compound, space group, lab value, functional, result
TiNiSb, #216, -, r²SCAN+rVV10, cohesive energy 4.77 eV per atom
C14 ScMn2, P63/mmc, -, RPBE, spin moment of Mn 2.13 μB
kieserite-type FeSO₄·H₂O, -, "a = 7.04, b = 7.576, c = 7.745 Å (single crystal, 113 K, single-crystal XRD, on the paper's own axes)", HSE06 hybrid DFT, lattice constant a 6.928 Å; lattice constant b 7.790 Å; lattice constant c 7.705 Å; cell angle β 115.36 degrees
ZrPd, Cmcm, -, optB88-vdW, volume 19 Å³ per atom